DFT results

* monoclinic Ag6AsPS8 (Pm, no. 6), -0.8% strain applied along the [100] axis: r²SCAN (remark: without LO-TO splitting) ω_max(Γ) 515 cm-1
* monoclinic K2HSCl (P2_1/m, no. 11), constrained to the K2HSBr lattice: r²SCAN (remark: without LO-TO splitting) ω_max(Γ) 2662 cm-1
* tetragonal RuWO4 (I4_1md, no. 109): vdW-DF-C09 (remark: doubtful: the gap is so narrow that the bands may be crossed or inverted) calculated E_g^dir 0.511 eV
* orthorhombic HfSiC2 (Pmc2_1, no. 26), -3.6% equibiaxial strain in (001), other strain components zero: AM05 strain energy 53.32 meV atom⁻¹, average in-plane stress (σ_xx + σ_yy)/2 (tensile > 0) -20.23 GPa
* cubic Sc2IrAg (Fm-3m, no. 225), constrained to the Sc2IrCu lattice: r²SCAN bulk resistivity at room temperature 9.2 μΩ-cm
* trigonal HfZr2S3Se3 (P3m1, no. 156): rVV10 electron effective mass m* 0.62 mₑ
* rhombohedral KNbO3 (R3m): r²SCAN volume per atom 13.0 A^3/atom; vs experiment: KNbO3 (P4mm): volume = 12.98 Å³/atom (diffraction)
* rhombohedral MgAcGeBr (R-3m, no. 166): SevenNet-0+D3(BJ) (machine-learned potential) (remark: without LO-TO splitting) ω_max(Γ) 219 cm-1